Calculated properties

r2SCAN predicts that Co$_{3}$Y (space group No. 166) has a volume of 14.7 A^3/atom. Measurements on it find a volume of 14.79 Å³/atom (diffraction).
r2SCAN+rVV10 gives sodium metathioantimonite (space group No. 166) a volume of 22.4 A^3/atom. In the lab, NaSbS2 (P-1) shows a volume of 23.95 Å³/atom (diffraction).
r2SCAN gives Ga$_{3}$Ge$_{4}$Ir$_{3}$ (space group No. 229) a volume of 16.6 A^3/atom.
r2SCAN+rVV10 gives orthorhombic silicon(IV) selenide a volume of 28.0 A^3/atom. Experiment gives it a volume of 28.28 Å³/atom (diffraction).
r2SCAN gives Ca6FeCrN6 (space group P-6) a volume of 16.0 A^3/atom.
PBEsol predicts that C$_{15}$Ca$_{2}$Sc$_{2}$Th$_{2}$Y$_{6}$ (space group No. 10) has a volume of 15.5 A^3/atom.
r2SCAN+U+rVV10 predicts that CaF$_{14}$Mo$_{2}$ (space group No. 148) has a volume of 13.7 A^3/atom.
PBEsol gives La4PdCu2Si3HCl (space group R3m) a volume of 20.2 A^3/atom.
r2SCAN gives CaSi4O9 (space group C2) a volume of 14.1 A^3/atom.
HSE06 gives Ca$_{3}$F$_{2}$N$_{2}$Sr (space group No. 166) a volume of 16.5 A^3/atom.
r2SCAN predicts that PdSeSr (space group No. 139) has a volume of 29.1 A^3/atom.
r2SCAN predicts that CaMgS$_{2}$ (space group No. 166) has a volume of 20.3 A^3/atom.
r2SCAN+rVV10 gives InKPt (space group No. 14) a volume of 28.0 A^3/atom.
r2SCAN gives GaF (space group Pbcm) a volume of 17.2 A^3/atom.
r2SCAN predicts that BaCa$_{2}$Li$_{4}$N$_{6}$Si$_{2}$ (space group No. 12) has a volume of 11.8 A^3/atom.
r2SCAN+U+rVV10 gives CsMoO$_{7}$Tc (space group No. 58) a volume of 15.5 A^3/atom.
HSEsol gives Mg$_{3}$Mo$_{8}$O$_{33}$Zn$_{5}$ (space group No. 6) a volume of 12.9 A^3/atom.
r2SCAN+rVV10 predicts that Na$_{3}$C$_{4}$H (space group No. 51) has a volume of 16.2 A^3/atom.
r2SCAN predicts that BeGeP$_{2}$ (space group No. 122) has a volume of 17.5 A^3/atom.
r2SCAN+rVV10 predicts that CdCsPSe$_{2}$Th (space group No. 36) has a volume of 32.3 A^3/atom.
r2SCAN+rVV10 predicts that CuHgZn14 (space group P-6m2) has a volume of 14.2 A^3/atom.
r2SCAN gives AlAsBeS$_{4}$Zn$_{3}$ (space group No. 5) a volume of 19.1 A^3/atom.
r2SCAN predicts that Cs2BeSiTe2Se2 (space group C2) has a volume of 36.7 A^3/atom.
r2SCAN+rVV10 predicts that Lu$_{2}$S$_{4}$Sn (space group No. 62) has a volume of 24.2 A^3/atom.
r2SCAN gives AlAs$_{2}$GaSe$_{4}$Zn$_{4}$ (space group No. 6) a volume of 22.8 A^3/atom.
r2SCAN gives CdGeIn$_{2}$N$_{4}$ (space group No. 31) a volume of 14.3 A^3/atom.
HSEsol gives GeIn$_{32}$S$_{31}$Sn$_{8}$ (space group No. 1) a volume of 26.1 A^3/atom.
r2SCAN gives COsW (space group No. 186) a volume of 11.8 A^3/atom.
HSE06 gives ordered BeSe$_{0.5}$S$_{0.5}$ (space group No. 160) a volume of 15.6 A^3/atom.
HSE06 predicts that ordered In$_{0.2}$Ga$_{0.8}$Sb (space group No. 82) has a volume of 30.0 A^3/atom.
r2SCAN predicts that LaN$_{4}$Pa$_{3}$ (space group No. 129) (without spin polarization) has a volume of 15.8 A^3/atom.
r2SCAN predicts that Cl$_{9}$Cu$_{2}$H$_{4}$Li$_{2}$Mg$_{2}$P (space group No. 1) has a volume of 18.7 A^3/atom.